First-principles data

[rev-vdW-DF2] SnMoTe4 (P-6m2): average volume per atom = 28.0 Å^3/atom
[optB88-vdW] PbZnSe2 (P-6m2): average volume per atom = 32.3 Å^3/atom
[PBE+D3(BJ)] HfCl4 (P2/c), +2% uniaxial strain along [100]: average volume per atom = 27.5 Å^3/atom; vs measured: unstrained HfCl4 (P2/c): volume 27.35 Å³/atom (diffraction)
[PET-MAD-S 1.6 (machine-learned potential)] Cd3Se3O10 (P21): average volume per atom = 14.3 Å^3/atom; vs measured: volume 14.24 Å³/atom (293 K, diffraction)
[rev-vdW-DF2] Ge2SbAsTe5 (P3m1), -0.75% biaxial strain in the (0001) plane: average volume per atom = 28.6 Å^3/atom
[optB86b-vdW] CoIr2Si6 (P-3m1), uniaxial strain ε = +1% along [1-100]: average volume per atom = 14.7 Å^3/atom
[vdW-DF-cx] 2H-WSe2 (P63/mmc), -1.6% uniaxial strain along [1-100]: average volume per atom = 20.3 Å^3/atom; vs measured: unstrained WSe2 (P63/mmc): volume 20.26 Å³/atom (diffraction)
[PET-OMat-S (machine-learned potential)] ordered Ti0.5Zr0.5N (P-6m2), under biaxial strain of +2% in the (10-10) plane: average volume per atom = 11.2 Å^3/atom
[LDA] GeSiN2O (Cm), under biaxial strain of -1.5% in the (001) plane: average volume per atom = 12.2 Å^3/atom
[r2SCAN] ordered HfSn0.5Si0.5O4 (I-4m2), under biaxial strain of -3% in the (110) plane: average volume per atom = 11.6 Å^3/atom
[CHGNet 0.3.0 (machine-learned potential)] SnSiS2Se2 (C2): average volume per atom = 27.8 Å^3/atom
[PET-OMat-S (machine-learned potential)] ordered SrHf0.5Ti0.5O3 (P4/mmm), 67% unlike-species pairs, P4/mmm ordering: average volume per atom = 13.2 Å^3/atom
[SevenNet-0 (machine-learned potential)] CoCuAl (P3m1): average volume per atom = 12.3 Å^3/atom
[MACE-MPA-0 (machine-learned potential)] La2ZnSnO6 (P4/mmm): average volume per atom = 13.2 Å^3/atom
[PET-OMat-S (machine-learned potential)] Ta2WC3 (P-3m1): average volume per atom = 11.0 Å^3/atom
[PBE] TiRh (P4/mmm), under biaxial strain of +3.6% in the (001) plane: average volume per atom = 15.2 Å^3/atom; vs measured: unstrained TiRh (P4/mmm): volume 14.95 Å³/atom (diffraction)
[PBEsol] body-centered tetragonal tin (I4/mmm), under biaxial strain of -1.2% in the (110) plane: average volume per atom = 26.2 Å^3/atom; vs measured: unstrained Sn (I4/mmm): volume 29.51 Å³/atom (diffraction)
[PBE] KLaZr2O6 (P4/mmm): average volume per atom = 14.4 Å^3/atom
[PBEsol] TiSiO4 (titanium orthosilicate) (P2): average volume per atom = 15.9 Å^3/atom
[PBEsol] Ac2ZnSn (Fm-3m): average volume per atom = 30.8 Å^3/atom
[PBEsol] Co3NiGeSi3 (R3), under biaxial strain of +2% in the (0001) plane: average volume per atom = 11.3 Å^3/atom
[LDA] InPbTe (R-3m), at 3 GPa: average volume per atom = 32.7 Å^3/atom
[GFN1-xTB (tight binding)] B6N5Sb (Cm) (remark: doubtful: it relaxed to a cell whose proportions differ from the given one's by over 8%): average volume per atom = 11.5 Å^3/atom
[EAM (force field)] PdFe (Pm-3m), at 7.5 GPa: average volume per atom = 12.6 Å^3/atom